Simulation summary

crystal, space group, system, theory, remark, result, expt.
zincblende ZnTe, -, +0.5% uniaxial deformation along [111], rMS-RPBEl, -, volume per atom 29.3 Å³ per atom, unstrained ZnTe (F-43m): volume = 28.22 Å³/atom (diffraction)
In2Al4P3As3, P3m1, -, GGA-PBEsol, -, hole effective mass (harmonic mean over directions) 0.223 m_e, -
ordered LiMg0.5Zn0.5Bi, P-4m2, at the lattice parameters of Li2MgZnSb2, GGA-PBEsol, -, lowest zone-centre optic mode frequency (negative when imaginary) 32.71 cm-1, -
MgZn2F6, P-31m, -, mTASK, -, calculated VBM–CBM gap 7.45 eV, -
ordered Ba0.5Ca1.5Zn, P4mm, -, BLYP, without LO-TO splitting, highest Γ-point phonon frequency 165 cm-1, -
MgCu2S2Se, I-4m2, -, GGA-PBEsol, -, elastic stiffness c33 84.46 GPa; elastic stiffness c44 18.78 GPa; Poisson's ratio (Voigt–Reuss–Hill average) 0.403; polycrystalline P-wave velocity 4.829 km s⁻¹; shear sound speed (polycrystalline) 1.946 km s⁻¹; Debye characteristic temperature from elastic data 242.9 K, -
Hf2V2C3N, Pmmm, -, GGA-PBEsol, -, crystal density 9.996 g/cm3; ⟨d_NN⟩ 2.139 Å; lattice parameter a 3.131 Å; b 4.305 Å; cell parameter along the c axis 6.271 Å; average distance from the V site to its 6 nearest neighbors 2.198 Å, -
ordered YMo0.5W0.5O4, C2, -, MACE-MPA-0 (machine-learned potential), -, Debye characteristic temperature from elastic data 436.5 K, -
ordered Mg0.5Zn0.5O, I41/amd, 5 GPa, r²SCAN, -, ΔV/V_0 -2.605 %, -
TiMnRhSn, F-43m, -, HISS, -, volume per atom 14.5 Å³ per atom, -
chalcopyrite AgAlSe2, I-42d, at 2 GPa, GLLB-SC, -, calculated VBM–CBM gap 2.67 eV, AgAlSe2 (I-42d) at ambient pressure: band gap = 2.55 eV
La2Sb, P4/nmm, -, optB88-vdW, -, heat of formation -0.89 eV per atom, "La2Sb (I4/mmm): formation enthalpy = -293.8 kJ/mol, or -1.015 eV/atom (300 K, direct-reaction isoperibol calorimetry)"
ordered Cd0.6Zn0.4S0.2Te0.8, Cm, biaxially strained by -1.2% in the (010) plane, HSE, -, lattice parameter a 14.48 Å; b 4.465 Å; cell parameter along the c axis 10.69 Å; crystal density 5.572 g/cm3; ⟨d_NN⟩ 2.604 Å; shortest Te–neighbor distance in the first coordination shell 2.643 Å, -
Mn2FePt9, P-3m1, -, DFT-LDA, doubtful: it includes the strain energy of another functional's geometry, heat of formation -0.19 eV per atom, -
Na3H2At, I4/mmm, biaxially strained by -1% in the (001) plane, GGA-PBEsol, without LO-TO splitting, highest Γ-point phonon frequency 758 cm-1, -
BAl3P3As, Pm, -, GFN1-xTB (tight binding), -, volume per atom 19.0 Å³ per atom, -